Computed values

compound & space group & case & functional & remark & result & lab value \\
\hline
BiCuCe & F-43m, no. 216 & - & DFT-PBE & - & volume 25.7 A^3/atom & - \\
CuNa₂P & Cmcm, no. 63 & +2.4% [100] uniaxial strain, lateral dimensions fixed & DFT-PBEsol & - & theoretical band gap 0.62 eV & - \\
ordered SrZr₀.₅Ti₀.₅O₃ & P4/mmm, no. 123 & - & DFT (LDA) & - & volume 12.6 A^3/atom & - \\
TiO2(B) & C2/m & -3% biaxial strain in the (001) plane, other dimensions held & GFN1-xTB (tight binding) & - & strain energy 22.77 meV/atom; mean biaxial stress (tension positive) -12.43 GPa & - \\
ordered Ge₀.₁₂₅Si₀.₈₇₅ & Amm2, no. 38 & P = 1.5 GPa & DFT-PBE & - & theoretical band gap 0.47 eV & - \\
CuAg₃Co₂ & P2/m, no. 10 & shear strain of +2.25% between the [100] and [010] directions & EAM (force field) & - & strain energy 1.255 meV/atom; shear stress component 1.225 GPa & - \\
Si2CGe & Pm & at 1.5 GPa & DFT-PBEsol & - & volume 15.1 A^3/atom & - \\
CrW₃B₈ & P3m1, no. 156 & - & DFT (r2SCAN) & - & electronic DOS in a window of about ±0.4 eV centered on the Fermi energy 0.314 states/eV per atom & - \\
SnCs₂I₆ & Fm-3m, no. 225 & - & HSEsol & - & theoretical band gap 0.95 eV & - \\
CrMoB₈ & C2/m, no. 12 & - & DFT-PBE & - & formation enthalpy -0.22 eV atom⁻¹ & - \\
Al₂Li₃Pd₃ & Pmm2, no. 25 & - & DFT-PBE & - & electronic DOS in a window of about ±0.2 eV centered on the Fermi energy 0.403 states/eV per atom & - \\
orthorhombic CaCl₂ & Pnnm, no. 58 & ε_biax = +2.4% in the (010) plane, all other strains zero & DFT-PBE & without LO-TO splitting & highest Γ-point phonon frequency 225 cm-1 & - \\
double perovskite WNiBa₂O₆ & - & - & SevenNet-l3i5 (machine-learned potential) & - & volume 13.8 A^3/atom & volume = 13.11 Å³/atom (diffraction) \\
Al4Se3S & P3m1 & on the lattice of Ga4Se3S & hybrid DFT (HSE06) & - & theoretical band gap 1.73 eV & - \\
RuSrO₃ & I4/mcm, no. 140 & - & DFT-PBE & - & magnetic moment per atom 0.38 μB per atom & RuSrO3 (orthorhombic perovskite, Pnma): saturation moment per atom = 0.28 μB \\
Al₃LaO₆ & R3, no. 146 & - & DFT-PBEsol & doubtful: it includes the strain energy of another functional's geometry & formation enthalpy -3.08 eV atom⁻¹ & - \\
MnAlSr₂O₅F & Pmmm, no. 47 & - & DFT (r2SCAN) & not the ground state & largest single-site spin moment (m_max) 2.732 Bohr magnetons & - \\
cubic GeTe & - & - & DFT-PBE & - & G_H 41.72 GPa; E_VRH 97.72 GPa; energy difference ΔE with respect to the R3m phase 19.64 meV/atom; Poisson's ratio (Voigt–Reuss–Hill average) 0.171; longitudinal wave velocity of the polycrystalline aggregate 4.131 km/s & GeTe (R3m): shear modulus = 23.4 GPa (ultrasonic pulse-echo time of flight), Young's modulus = 50.9 GPa (resonant ultrasound spectroscopy at room temperature), Poisson's ratio = 0.27 (resonant ultrasound spectroscopy at room temperature), longitudinal speed of sound = 3.3 km/s (polycrystal, resonant ultrasound spectroscopy) \\
SnZnCu₂Se₄ & I-42m, no. 121 & - & PBE+D3 & - & volume 23.4 A^3/atom & volume = 22.93 Å³/atom (diffraction) \\
Al₂GaPAs₂ & P3m1, no. 156 & - & rSCAN & - & volume 22.1 A^3/atom & - \\
MgTiO3 & C2/c & - & DFT-PBEsol & - & theoretical lowest direct band-gap energy E_dir 3.514 eV & MgTiO3 (R-3): band gap = 3.7 eV (298 K) \\
rock-salt HfN & - & uniaxially strained by -2% along [001] & SevenNet-0 (machine-learned potential) & - & lowest zone-centre optic mode frequency (negative when imaginary) 334.4 cm-1 & - \\
AlInNSb & P-4m2, no. 115 & - & DFT (r2SCAN) & doubtful & formation enthalpy -0.10 eV atom⁻¹ & - \\
ordered Zr₀.₅Ti₀.₅WSi₂ & Pmm2, no. 25 & - & DFT-PBE & - & volume 15.8 A^3/atom & - \\